Calculated properties

| formula | symmetry | system | theory | remark | result | lab value |
|---|---|---|---|---|---|---|
| monoclinic W<sub>5</sub>S<sub>4</sub>Se<sub>2</sub>Te<sub>4</sub> | Cm | Sb-for-W substitution (next to 3 S, 2 Se and 1 Te), 10% Sb | r²SCAN+D3(BJ) | - | unit cell dimension a 19.35 angstrom; lattice parameter b 3.415 angstrom; c-axis length 10.21 angstrom; average of the 6 shortest interatomic distances from the doping site 2.715 angstrom; ΔV/V (per-atom volumes) 3.509 % | - |
| AlN (aluminum nitride) | - | (11-20) slab, 4.7 Å film | PBE+D3 | - | calculated smallest direct gap 2.068 eV | bulk AlN (wurtzite, P63mc): band gap = 6.2 eV (300 K, direct) |
| orthorhombic WMoSi<sub>4</sub> (010) | Cmmm | 15.7 Å film | optB88-vdW | doubtful: it includes the strain energy of another functional's geometry | surface energy σ 2.5 J m-2 | - |
| rutile-type palladium(II) fluoride (100) | P4<sub>2</sub>/mnm | 4.8 Å film | vdW-DF-cx | - | electronic DOS in a window of about ±0.2 eV centered on the Fermi energy 0.895 states/eV per atom | - |
| Cs2PbGeBr6 | I4/m | - | PET-OMAD-S (machine-learned potential) | - | bulk modulus B 22 GPa | - |
| trigonal In<sub>2</sub>GaAsSb<sub>2</sub> (11-20) | P3m1 | 6.6 Å film | PBEsol | - | surface energy σ 0.5 J m-2 | - |
| matlockite-type SrFBr | P4/nmm | (100) surface, 8.4 Å film | revPBE | doubtful: it includes the strain energy of another functional's geometry | surface energy σ 0.2 J m-2 | - |
| monoclinic LaYSc<sub>2</sub>O<sub>6</sub> | Cm | - | PBEsol | - | formation enthalpy -3.5 eV per atom | - |
| rhombohedral Al<sub>2</sub>CS (11-20) | R3m | 13.8 Å film | HSEsol | - | calculated smallest direct gap 1.593 eV | - |
| monoclinic Si<sub>5</sub>C<sub>3</sub>Ge<sub>2</sub> | Cm | P-for-Si substitution (site 5 of 5), 1 in 15 | r2SCAN | - | unit cell dimension a 11.48 angstrom; lattice parameter b 3.349 angstrom; c-axis length 8.341 angstrom; average distance from the dopant site to its nearest neighbor 1.832 angstrom; ΔV/V (per-atom volumes) -0.279 % | - |
| cubic NaAg<sub>3</sub>I<sub>4</sub> | P-43m | - | PBE | - | volume 38 Å^3/atom | - |
| tetragonal SrGa<sub>4</sub> | I4/mmm | - | PBE | - | volume 22 Å^3/atom | volume = 21.19 Å³/atom (diffraction) |
| rhombohedral K<sub>4</sub>ZnP<sub>2</sub> (11-20) | R-3m | 5.6 Å film | PBEsol | - | valence band maximum below the vacuum level 2.0 eV | - |
| tetragonal FeGe<sub>2</sub> (iron digermanide) | I4/mcm | (101) slab, 5.6 Å film | PBEsol | not the ground state | surface energy σ 1.3 J m-2 | - |
| hexagonal WS<sub>2</sub> (tungsten disulfide) | P6<sub>3</sub>/mmc | - | LDA | - | calculated smallest direct gap 1.810 eV | smallest direct gap = 1.97 eV (roughly, as the A exciton's energy, at an unstated temperature, by spectroscopic ellipsometry, on exfoliated multilayer flakes) |
| monoclinic Hf<sub>2</sub>V<sub>2</sub>CN<sub>3</sub> | C2/m | - | r2SCAN | doubtful: it includes the strain energy of another functional's geometry | formation enthalpy -1.3 eV per atom | - |
| AuBr | P42/ncm | - | rev-vdW-DF2 | - | calculated bandgap 1.4 eV | - |
| MnSSe | P2/m | sheet, 2 layers | LDA | - | calculated bandgap 0.0 eV | - |
| monoclinic Sr<sub>2</sub>Pd<sub>2</sub>In | C2/c | Pb-for-In substitution, 25% Pb | PBEsol | - | electronic DOS in a window of about ±0.4 eV centered on the Fermi energy 0.476 states/eV per atom | - |
| trigonal Sn<sub>2</sub>SiGe<sub>3</sub> | P3m1 | Al-for-Sn substitution (next to 3 Ge and 1 Si), 1 in 8 | PBEsol | - | electronic DOS in a window of about ±0.4 eV centered on the Fermi energy 0.152 states/eV per atom | - |
| zinc-blende gallium nitride | F-43m | - | PET-MAD-S 1.6 (machine-learned potential) | - | volume 11 Å^3/atom | GaN (P63mc): volume = 11.52 Å³/atom (diffraction) |
| orthorhombic HfSiO<sub>4</sub> (hafnium silicate) | Pmma | - | PBE | - | unit cell dimension a 5.577 angstrom; lattice parameter b 5.929 angstrom; c-axis length 8.356 angstrom; crystal density 3.252 g/cc; mean nearest-neighbor separation 1.725 angstrom; average distance from Si to its 4 nearest neighbors 1.635 angstrom | HfSiO4 (hafnon, I41/amd): density = 6.97 g/cm³ (calculated from X-ray cell, synthetic) |
| BiSbSeTe2 | Cm | - | PBE | doubtful: it includes the strain energy of another functional's geometry | formation enthalpy -0.2 eV per atom | - |
| monoclinic TiSn<sub>4</sub>S<sub>10</sub> | C2/m | - | PET-MAD-S 1.6+D3(BJ) (machine-learned potential) | - | formation enthalpy -0.8 eV per atom | - |
| tetragonal zirconium trialuminide | - | - | WC | - | electronic DOS in a window of about ±0.4 eV centered on the Fermi energy 0.272 states/eV per atom | - |
| TiVSi4 | P2/c | (001) surface, 6.1 Å film | PBE | - | workfunction 4.3 eV | - |
| TiSiC2 | P3m1 | (11-20) surface, 8.1 Å film | PBEsol | - | surface energy σ 2.1 J m-2 | - |
| δ-gallium selenide | - | - | PBE+D3(BJ) | - | volume 25 Å^3/atom | volume = 24.41 Å³/atom (diffraction) |
| orthorhombic TiTaSi<sub>4</sub> | F222 | Zr-for-Ti substitution, 1 in 6 | PBEsol | - | electronic DOS in a window of about ±0.4 eV centered on the Fermi energy 0.271 states/eV per atom | - |
| rhombohedral Fe<sub>3</sub>GaO<sub>6</sub> | R3 | Cd-for-Ga substitution, 1 in 4 | PBE | - | total magnetization of the cell 19 μB; largest local magnetic moment (spin contribution) 3.795 μB | - |
| ilmenite-type MgSnO3 | R-3 | (0001) surface, 18.8 Å film | rigid-ion Morse (force field) | - | surface energy σ 1.0 J m-2 | - |
| MgZn2Te3 | P-4m2 | neutral Zn vacancy (site 2 of 2), 24-atom cell, from the pure elements | PET-OMat-S (machine-learned potential) | - | formation energy 2.3 eV | - |